{"compound": "FeCo2Ni", "space_group": "P4/mmm, no. 123", "method": "WC", "magnetic moment per atom [μB per atom]": 1.62}
{"compound": "beta-MnO2", "system": "under biaxial strain of -1.5% in the (100) plane", "method": "r2SCAN+rVV10", "magnetic moment per atom [μB per atom]": 0.00}
{"compound": "Fe2CoPt", "space_group": "Pmm2, no. 25", "system": "under biaxial strain of +0.8% in the (001) plane", "method": "DFT-PBE", "magnetic moment per atom [μB per atom]": 1.97}
{"compound": "SrNi2Ge2O7", "space_group": "Cmcm, no. 63", "method": "DFT-r2SCAN", "magnetic moment per atom [μB per atom]": 0.00}
{"compound": "Mn2IrPd", "space_group": "P4/mmm", "method": "revPBE", "remark": "not the ground state", "magnetic moment per atom [μB per atom]": 2.18}
{"compound": "Fe3CoB4", "space_group": "Pm", "method": "BLYP", "magnetic moment per atom [μB per atom]": 0.42}
{"compound": "Fe3Co", "space_group": "Cmmm, no. 65", "system": "uniaxially strained by +3% along [010], zero transverse strain", "method": "DFT (LDA)", "magnetic moment per atom [μB per atom]": 2.33, "measured": "unstrained Fe0.75Co0.25 (alloy, Im-3m): saturation moment per atom 2.45 μB (magnetization)"}
{"compound": "CeAgSn", "space_group": "P6_3mc, no. 186", "method": "PBE+D3", "magnetic moment per atom [μB per atom]": 0.33}
{"compound": "Pr2NiTiO6", "space_group": "Fm-3m, no. 225", "system": "pressure: 8 GPa", "method": "RPBE+U", "magnetic moment per atom [μB per atom]": 0.60}
{"compound": "Fe2CoPd2Ni3", "space_group": "C2/m, no. 12", "system": "under biaxial strain of -0.8% in the (010) plane", "method": "DFT-PBEsol", "magnetic moment per atom [μB per atom]": 1.26}
{"compound": "LaGdV2O6", "space_group": "P4/mmm", "method": "PBEsol+U", "remark": "not the ground state; doubtful", "magnetic moment per atom [μB per atom]": 0.93}
{"compound": "CrPCl", "system": "nanosheet", "method": "DFT-PBE", "magnetic moment per atom [μB per atom]": 0.67}
{"compound": "Sr2ZrRuO6", "space_group": "I4/m, no. 87", "system": "under biaxial strain of -0.8% in the (100) plane", "method": "DFT-PBEsol", "magnetic moment per atom [μB per atom]": 0.20}
{"compound": "LiNiPO4", "space_group": "Pnma, no. 62", "method": "DFT-r2SCAN", "magnetic moment per atom [μB per atom]": 0.00}
{"compound": "Fe3CoTe4", "space_group": "P-4m2, no. 115", "system": "under biaxial strain of +3% in the (001) plane", "method": "rev-vdW-DF2", "magnetic moment per atom [μB per atom]": 0.58}
{"compound": "Mn6Co2CN", "space_group": "P4/mmm", "system": "on the lattice of Mn6Hg2CN", "method": "TPSS", "magnetic moment per atom [μB per atom]": 2.33}